First-principles data

Crystal  Symmetry  Case  Functional  Remark  Result  observed
ordered Y3Sc0.5Ga0.5N4  #10  neutral nitrogen self-interstitial, 32-atom simulation cell, with respect to the elemental phases  r2SCAN  -  defect formation energy 1.73 eV  -
Pd3TlH  #221  -  HSE06  -  density of states within about 0.4 eV of the Fermi level 0.066 states/eV per atom  -
PdAuIn2  #164  -  PBEsol  -  density of states within about 0.2 eV of the Fermi level 0.406 states/eV per atom; mean Fermi velocity 9.435 10⁵ m/s; shear modulus (Hill average) 15.50 GPa; Young's modulus (Hill average) 44.21 GPa; elastic constant C11 104.7 GPa; elastic constant C12 99.66 GPa  -
Fe2PtAl3  #123  (110) slab, 8.2 Å thin film  PBEsol  -  work function 4.86 eV  -
ordered In0.6Al0.1Ga0.3P  #6  -  SevenNet-l3i5 (machine-learned potential)  -  volume 24.2 Å³/atom  -
ZrTi2N3  #139  -  r2SCAN  -  lattice constant a 3.102 Å; lattice constant c 13.13 Å  -
Ti3VC2N2  #12  -  LDA  doubtful: it includes the strain energy of another functional's geometry  energy of formation -1.55 eV/atom  -
Pd7Au3  #12  -  MACE-MPA-0 (machine-learned potential)  -  lowest optical phonon at the zone centre (negative if imaginary) 61.90 cm⁻¹  -
AgAuSn  #216  -  PBEsol  -  energy of formation -0.08 eV/atom  -
CuRhSiS4  #74  neutral rhodium vacancy, periodic cell with 56 atoms  r2SCAN  -  mean outward shift of the defect site's first shell of neighbours 0.051 Å; largest shift of a host atom 0.088 Å  -
Sr2ZrMnO6  #225  -  HSE06  not the ground state  bulk modulus 184 GPa  -
Sr2FeMoO6  I4/m  -  HSE06  -  computed band gap 0.00 eV  band gap = 0 eV (tetragonal double perovskite, metallic, no gap)
TaW2MoN4  P-6m2  -  PET-OMat-S (machine-learned potential)  -  lowest optical phonon at the zone centre (negative if imaginary) 84.01 cm⁻¹  -
MgWO4  #15  -  rev-vdW-DF2  -  computed band gap 3.71 eV  MgWO4 (P2/c): optical gap = 4.17 eV (at an unstated temperature, by ultraviolet–visible spectroscopy, on a sample made by solid-state reaction)
ZrCuSn  #62  (010) slab, 4.3 Å thin film  PBEsol  -  work function 4.29 eV  -
Hf5In3  -  (110) surface slab, film thickness ~11 Å, {100}-oriented with respect to the parent cubic axes  v2-sregTM  -  density of states within about 0.2 eV of the Fermi level 1.002 states/eV per atom  -
In2GaPAs2  P3m1  neutral P-on-Ga antisite (next to 3 As and 1 P), 48-atom cell  LDA  -  computed gap between filled and empty levels 0.000 eV  -
ordered Ga0.6Al0.4P0.6Sb0.4  #44  (100) slab, 6.1 Å thin film  HSE06  -  computed band gap 0.88 eV  -
MnC2O6  #148  two-dimensional structure, 4L  r2SCAN+rVV10  -  largest spin moment on one atom 2.693 μB  -
YRhAl4Ge2  #166  (11-20) slab, 4.1 Å thin film  PBEsol  -  work function 4.03 eV  -
Ce2PtRh5B2  #139  -  SevenNet-0 (machine-learned potential)  -  shear modulus (Hill average) 26.43 GPa; Young's modulus (Hill average) 75.79 GPa; highest zone-centre vibration of the computed cell 518.2 cm⁻¹; energy of mixing from CeRh3B and CePt3B in the Pm-3m structure -28.26 meV/atom; Poisson's ratio (Hill average) 0.434  -
Fe5CoPt4  #47  (110) slab, 6.5 Å thin film  optB88-vdW  -  density of states within about 0.2 eV of the Fermi level 0.972 states/eV per atom; spin polarisation near the Fermi level -59.85 %; largest spin moment on one atom 3.024 μB  -
Sc2PBi  #160  (11-20) slab, 7.4 Å thin film  LDA  doubtful: it includes the strain energy of another functional's geometry  surface energy 1.27 J/m2  -
TiTaC2  #166  manganese-for-tantalum substitution (site 1 of 2), doped with 8.33% manganese  PBEsol  -  lattice constant a 3.086 Å; lattice constant c 60.29 Å; mean distance from the doped site to its 6 nearest neighbours 2.140 Å; change in volume per atom -0.877 %  -
Ba2SnTe3  #164  (11-20) slab, 9.5 Å thin film  HISS+SOC  -  electron affinity 2.31 eV  -
Ba2ScSnO6  #225  neutral tin self-interstitial, 30-atom simulation cell, with respect to the elemental phases  HSE06  doubtful: it includes the strain energy of another functional's geometry  defect formation energy -1.04 eV  -
Ti5GeSi2  #69  -  r2SCAN  -  density of states within about 0.4 eV of the Fermi level 0.971 states/eV per atom  -
Mg8Pt2Ni  #12  (110) slab, 4.3 Å thin film  r2SCAN  -  mean distance to the nearest neighbour 2.542 Å; distance between the film's outermost nuclei 3.059 Å; shortest distance between two atoms 2.522 Å  -
ordered MoS1.5Te0.5  #12  two-dimensional structure, 3L  r2SCAN+D3(BJ)  doubtful  mean electron mass 0.66 m_e  -
InAl2NP2  #119  selenium-for-nitrogen substitution, 1 of 5 replaced  HSE06  -  computed widest gap near the Fermi level 1.093 eV; computed gap between filled and empty levels 0.000 eV  -
TiTa2NbC4  #123  -  r2SCAN+SOC  -  density of states within about 0.4 eV of the Fermi level 0.308 states/eV per atom  -
RuPtAl4  #166  neutral ruthenium on the aluminum site (10-fold site), periodic cell with 24 atoms  LDA  -  density of states within about 0.4 eV of the Fermi level 0.565 states/eV per atom  -